[r2SCAN+rVV10] PrAcS3 (Pnma): mean atomic volume = 25.9 Å³ per atom
[r²SCAN] Sc5MgIn3 (P63/mcm): Bader partial charge averaged over Sc sites = 1.27 e, Bader partial charge averaged over In sites = -2.46 e
[r2SCAN+rVV10] CsPuGeS₄ (No. 2): absolute local spin moment on Pu including SOC = 4.59 Bohr magnetons, spin contribution to the total magnetic moment with SOC = 4.85 μB per formula unit
[r²SCAN] Ti3NbIn (Cmcm): ρλ product along the least favorable axis = 44.2 ×10⁻¹⁶ Ω m², charge-current spin polarization Pj = 15 %
[r²SCAN] TiCoZn (No. 63): ρλ product along the least favorable axis = 28.1 ×10⁻¹⁶ Ω m²
[r²SCAN] tetragonal Nd₂MoO₆ (No. 142): Bader partial charge averaged over Nd sites = 2.23 e, Bader partial charge averaged over Mo sites = 2.76 e, Bader partial charge averaged over O sites = -1.20 e
[r²SCAN] monazite-type LaAsO₄ (No. 14): number of 5d electrons per lanthanum atom in filled states = 1.0, occupied La 5d band center relative to the valence band maximum = -2.55 eV, number of 4f electrons per lanthanum atom in filled states = 0.2, occupied La 4f band center relative to the valence band maximum = -1.57 eV, number of 4s electrons per arsenic atom in filled states = 0.5, occupied As 4s band center relative to the valence band maximum = -7.59 eV
[r²SCAN] Rb₂LaHgF₈ (No. 2): mean atomic volume = 18.0 Å³ per atom
[r²SCAN] Pb₂ZrF₈ (No. 62): mean atomic volume = 13.9 Å³ per atom
[r²SCAN] Ce₃Sn (No. 221): mean atomic volume = 28.9 Å³ per atom [expt.: volume 29.90 Å³/atom (diffraction)]
[r²SCAN] Pt2GaSi (Pmmn): real part ε1 of the complex permittivity for 633 nm light = -9.7, imaginary part of the dielectric function at 633 nm = 17
[r²SCAN] Sr₂Ir₅B₄ (No. 69): elastic constant C11 = 403 GPa, elastic constant C12 = 97.8 GPa, elastic constant C13 = 106 GPa, elastic constant C22 = 287 GPa, elastic constant C23 = 130 GPa, elastic constant C33 = 403 GPa
[r²SCAN] Sc₆AgGa₅ (No. 65): unscreened Drude plasma energy = 2.62 eV, minimum unscreened plasma energy over polarizations = 2.52 eV, lowest plasmon frequency = 13.89 eV, opaque-surface solar absorptance α_sol = 45 %, light transmittance τv of a 10 nm layer = 21 %, bandwidth of hyperbolic dispersion = 0.00 eV
[r²SCAN] MgZn₂O₃ (No. 71): elastic constant C11 = 321 GPa, elastic constant C12 = 137 GPa, elastic constant C13 = 92.2 GPa, elastic constant C22 = 274 GPa, elastic constant C23 = 140 GPa, elastic constant C33 = 319 GPa
[HSE] C₁₈H₁₃N₅ (No. 2): calculated electronic band gap = 1.48 eV
[r²SCAN] NbWMo₂ (No. 123): real part ε1 of the complex permittivity for 633 nm light = -2.7, imaginary part of the dielectric function at 633 nm = 23
[r²SCAN] MgNiPtGa (I-4m2): bandwidth of hyperbolic dispersion = 0.00 eV, average interband dielectric loss factor ε″ over the 800–2500 nm band = 25
[r2SCAN+rVV10] Sr5CaSb4 (C2/m): elastic constant C11 = 38.0 GPa, elastic constant C12 = 29.7 GPa, elastic constant C13 = 7.8 GPa, elastic constant C22 = 61.2 GPa, elastic constant C23 = 19.4 GPa, elastic constant C33 = 80.6 GPa
[r²SCAN] SrPd₃Te (No. 107): mean atomic volume = 21.8 Å³ per atom
[r²SCAN] KLaCdO₃ (No. 11): VB1–VB2 splitting = 0.00 eV
[r²SCAN] TaWSi (No. 62): imaginary dielectric function ε2 (interband only) at 3 eV = 18, imaginary dielectric function ε2 (interband only) at 5 eV = 12
[r²SCAN] Bi₂Nb₃S₆ (No. 193): K0 = 72 GPa
[r²SCAN] NaCl-type ThN: light transmittance τv of a 10 nm layer = 68 %, average interband dielectric loss factor ε″ over the 800–2500 nm band = 1.3
[r2SCAN+rVV10] UOSeBr (No. 160): shortest U–O bond length = 2.21 angstrom, shortest U–Se bond length = 2.86 angstrom, shortest O–Br bond length = 2.97 angstrom
[r²SCAN] La₂NiPt₃Al₄ (No. 115): EFG tensor eigenvalue Vzz for La = 6.25 ×10²¹ V/m², quadrupole asymmetry parameter for lanthanum = 0.15, abs(CQ) for La = 31.1 MHz, highest zero-field quadrupole resonance frequency of the La nuclei = 6.65 MHz, EFG tensor eigenvalue Vzz for Ni = 2.14 ×10²¹ V/m², quadrupole asymmetry parameter for nickel = 0.00
[r²SCAN] Pd₁₂Sn₃Si (No. 123): mean atomic volume = 15.6 Å³ per atom
[r²SCAN] Tl2PbCuF6 (P-1): m* of holes at 23° from the normal to (001) = 1.7 m_e, hole mass mh at 15° off the b-axis = 6.0 m_e, hole mass 5° off [101̄] = 12 m_e
[r²SCAN] Mg₂Pd₃Ag (No. 65): Pd 4d partial density of states at the Fermi level per eV per Pd atom = 0.11, Ag 4d partial density of states at the Fermi level per eV per Ag atom = 0.047
[r²SCAN] Sc6PdPt5 (Cmmm): light transmittance τv of a 10 nm layer = 55 %, bandwidth of hyperbolic dispersion = 0.00 eV, average interband dielectric loss factor ε″ over the 800–2500 nm band = 12
[HSE] cubic perovskite LaCuO₃: calculated Eg (direct) = 2.27 eV
[r²SCAN] PuO₂Cl₂ (No. 62): Js = 0.22 T
[r²SCAN] Ta₃Ag (No. 65): imaginary dielectric function ε2 (interband only) at 3 eV = 12, imaginary dielectric function ε2 (interband only) at 5 eV = 12